Computed values

Crystal; Space group; System; Theory; Remark; Result; measured
YTaO4; Cmmm; -; DFT (PBEsol); -; V/N 13.1 A^3/atom; YTaO4 (P2/c): volume = 12.21 Å³/atom (diffraction)
Ge3SSe2; #164; 3 GPa; MACE-MPA-0 (machine-learned potential); -; V/N 20.9 A^3/atom; -
PtCo3Ge2Si2; Pm; -; DFT-LDA; -; mean density of states in a window of roughly ±0.2 eV centred on E_F 0.408 states/eV per atom; -
Sc2SeTe2; -; sheet, +2.4% uniaxial strain in its plane, at right angles to a shortest lattice vector, other dimensions held; DFT (PBEsol); -; ionization potential 5.35 eV; -
Na2TaNbO6; #225; +1% axial strain in the [110] direction; DFT (r2SCAN); -; V/N 12.4 A^3/atom; -
CdI2-type SnSe2; -; +0.5% axial strain in the [1-100] direction; PBE+D3(BJ); -; "length of lattice vector a 3.848 Å; c-axis lattice parameter 5.986 Å; density 6.001 g/cm3; mean nearest-neighbour (NN) spacing 2.727 Å; minimum first-shell distance around Se 2.727 Å; longest Se–neighbour distance in the first coordination sphere 2.733 Å"; "unstrained SnSe2 (CdI2-type layered, P-3m1): a = 3.83 Å (single crystal, HRTEM); unstrained SnSe2 (trigonal, P-3m1): density = 6.01 g/cm³"
3C-SiC; #216; -; DFT (PBEsol); -; calculated E_g 1.24 eV; band gap = 2.4 eV (beta)
CaAgIn10; #191; -; DFT (PBE); -; mean density of states in a window of roughly ±0.4 eV centred on E_F 0.478 states/eV per atom; -
Pb2SnS2Te; #107; -; DFT (PBE); -; calculated min. direct gap 0.963 eV; -
SmTiVFe10; #44; -; DFT (PBE); -; V/N 13.2 A^3/atom; -
Ga2AlN3; #156; P3m1 configuration, 33% heteroatomic pairs; HSEsol; -; calculated min. direct gap 3.740 eV; Ga2AlN3 (alloy, P63mc): band gap = 4.09 eV (film, photoluminescence peak)
PbF2; Fm-3m; +2.4% biaxial strain in the (001) plane; vdW-DF; -; m_e* 0.68 m_0; -
Cd3Se2Te; Cmc21; -; bond-order (force field); -; lowest optical-branch frequency at the BZ center (negative for an imaginary mode) 48.46 cm⁻¹; -
ZrSi4N5; #166; -; DFT (PBE); -; calculated E_g 0.00 eV; -
Zr3TiNb2N6; Pm; +3% uniaxial strain along [100]; PET-OMAD-S (machine-learned potential); -; V/N 11.1 A^3/atom; -
NbOI2; #5; -2% axial strain in the [001] direction; PBE+D3(BJ); without LO-TO splitting; highest phonon wavenumber at q = 0 (without LO–TO splitting) 429 cm⁻¹; unstrained NbOI2 (C2): highest zone-centre phonon = 612 cm⁻¹ (Raman)
InGa5P6; #8; -; HSE06@PBE; -; calculated E_g 1.80 eV; -
Pb2ZrHfO6; P4/mmm; -; DFT (PBE); -; formation energy from the elements -2.48 eV per atom; -
W2S3Se; -; sheet, +2% uniaxial strain along a shortest lattice vector; DFT (PBE); doubtful; electron affinity 3.73 eV; -
Au3Cu; #221; +1% (001) biaxial strain; EAM (force field); -; lowest optical-branch frequency at the BZ center (negative for an imaginary mode) 79.91 cm⁻¹; -
3R-AgInO2; -; -; MACE-MPA-0+D3(BJ) (machine-learned potential); -; "modulus of rigidity (Hill average) 31.92 GPa; modulus of elasticity (Hill average) 86.92 GPa; single-crystal elastic constant C11 144.6 GPa; single-crystal elastic constant C12 57.88 GPa; single-crystal elastic constant C13 74.27 GPa; single-crystal elastic constant C33 293.3 GPa"; -
ScAg2Cd; #225; -; DFT (PBE); -; formation energy from the elements -0.25 eV per atom; -
PtMoTe4; P-6m2; -1% biaxial strain in the (0001) plane; DFT-LDA; -; mean density of states in a window of roughly ±0.2 eV centred on E_F 0.427 states/eV per atom; -
Al2SeS; #160; -; PET-OMat-S+D3(BJ) (machine-learned potential); -; lowest optical-branch frequency at the BZ center (negative for an imaginary mode) -30.37 cm⁻¹; -